Simulation summary

rhombohedral BaTiO3 by HSE06 -> calculated VBM–CBM gap 3.65 eV; vs experiment: BaTiO3 (perovskite, P4mm): band gap 3.3 eV (approximate)
tin silicide (SnSi3) (R3m, #160) by HSE06@PBE -> calculated VBM–CBM gap 0.68 eV
Al3P2Sb (P3m1, #156), on the lattice of Al3P2As by PBEsol -> calculated VBM–CBM gap 0.00 eV
Mo2GeSi (Fm-3m, #225) by PBE -> calculated VBM–CBM gap 0.00 eV
ScGaN2 (P3m1), on the lattice of ScInN2 by GW (G0W0@PBE) -> calculated VBM–CBM gap 2.14 eV
rock-salt BaO (Fm-3m, #225), at 3 GPa by HSE06@PBE -> calculated VBM–CBM gap 3.19 eV; vs experiment: BaO (rocksalt, Fm-3m) at ambient pressure: band gap 4.0 eV
zirconium carbide (ZrC2) (P6/mmm, #191) by r2SCAN -> calculated VBM–CBM gap 0.00 eV
Nb-Mo compound NbMo2 (I4/mmm, #139) by PBE+SOC -> calculated VBM–CBM gap 0.00 eV
matlockite-type BaFCl by HSE06@PBE -> calculated VBM–CBM gap 6.82 eV
B3N2As (I-4m2, #119), +1.6% biaxial strain in the (001) plane by GW (G0W0@PBE) -> calculated VBM–CBM gap 1.85 eV
indium aluminum phosphide (InAl3P4) (P-4m2, #115) by HSE06 -> calculated VBM–CBM gap 2.25 eV
titanium tungsten nitride (TiWN) (I41md, #109) by r2SCAN -> calculated VBM–CBM gap 0.00 eV
hexagonal ZnS, +3% biaxial strain in the (0001) plane by HSE06 -> calculated VBM–CBM gap 3.32 eV; vs experiment: unstrained ZnS (2H, P63mc): band gap 3.91 eV (2 K, gap at Gamma)
In2NAs (P-4m2, #115) by HSE06 -> calculated VBM–CBM gap 0.00 eV
sodium vanadium selenide (Na3VSe4) (I-43m, #217) by PBE0 -> calculated VBM–CBM gap 2.19 eV
La-Zn compound LaZn (Pm-3m, #221), at 2 GPa by PBE -> calculated VBM–CBM gap 0.00 eV; vs experiment: LaZn (B2, Pm-3m) at ambient pressure: band gap 0 eV (a metal, no gap)
A-La2O3 by PBE0@PBE -> calculated VBM–CBM gap 6.47 eV; vs experiment: band gap 5.8 eV (hexagonal)
Al4PSb3 (R3m, #160) by PBE+D3 -> calculated VBM–CBM gap 0.27 eV
gray tin (Sn), -1% uniaxial strain along [111] by revPBE+SOC -> calculated VBM–CBM gap 0.00 eV; vs experiment: unstrained Sn (α, Fd-3m): band gap 0.0 eV (0 K)
titanium chloride (TiCl2) (Fm-3m, #225) by HSE06+D3(BJ) -> calculated VBM–CBM gap 3.20 eV
Sc-Co compound Sc2Co (I4/mcm, #140) by r2SCAN -> calculated VBM–CBM gap 0.00 eV
sodium telluride (Na2Te) (Fm-3m, #225), at 6 GPa by HSE06@PBE -> calculated VBM–CBM gap 3.49 eV
potassium fluoride (KF) (Fm-3m, #225), at 3 GPa by PBE0 -> calculated VBM–CBM gap 9.58 eV; vs experiment: KF (rock salt, Fm-3m) at ambient pressure: band gap 10.8 eV (mostly low-temperature values)
zinc-blende BP (F-43m) by PBE -> calculated VBM–CBM gap 1.38 eV; vs experiment: band gap 2.0 eV (300 K)